cubic perovskite lead hafnate | SevenNet-0 (machine-learned potential) | ΔEf -2.58 eV per atom
Lu4Se3S in Pm-3m, no. 221 | DFT-PBE | ΔEf -1.58 eV per atom
Ge3Si3N8 in C2, no. 5 | PBE+D3(BJ) (remark: doubtful: it includes the strain energy of another functional's geometry) | ΔEf -0.60 eV per atom
VTa3Se16I2 in F222, no. 22 | DFT-PBE (remark: doubtful: it includes the strain energy of another functional's geometry) | ΔEf -0.48 eV per atom
HfSnS4 in P-4m2 | DFT-PBE (remark: doubtful: it includes the strain energy of another functional's geometry) | ΔEf -0.71 eV per atom
CaBaF2Br2 in R3m, no. 160 | DFT-PBE (remark: doubtful: it includes the strain energy of another functional's geometry) | ΔEf -2.97 eV per atom
AlSc2N3 in I4/mmm, no. 139 | PET-MAD-S 1.6 (machine-learned potential) | ΔEf -1.87 eV per atom
Hf2Ta in P-3m1 | DFT-PBE | ΔEf 0.18 eV per atom
hafnium titanate in Pmc2_1, no. 26 | DFT-PBE (remark: doubtful: it includes the strain energy of another functional's geometry) | ΔEf -3.24 eV per atom [measured: HfTiO4 (orthorhombic alpha-PbO2 type, disordered, Pbcn): formation enthalpy -2034 kJ/mol (powder, 298 K, oxide-melt solution calorimetry with tabulated oxide enthalpies)]
CuScO2 in P3m1, no. 156 | SevenNet-l3i5 (machine-learned potential) | ΔEf -2.18 eV per atom
Zn2SSe in P-4m2, no. 115 | DFT-PBE | ΔEf -0.79 eV per atom
Cr6CdGe in Pm-3 | MACE-MPA-0 (machine-learned potential) | ΔEf 0.25 eV per atom
GaCuNaS3 in Imm2, no. 44 | DFT-PBE | ΔEf -0.29 eV per atom
La2BAlO6 in P4/mmm, no. 123 | DFT-PBEsol | ΔEf -2.96 eV per atom
MnP-type palladium monogermanide in Pnma, no. 62 | DFT-PBEsol | ΔEf -0.51 eV per atom
Re2SSe3 in P3m1 | DFT-PBE (remark: doubtful: it includes the strain energy of another functional's geometry) | ΔEf -0.11 eV per atom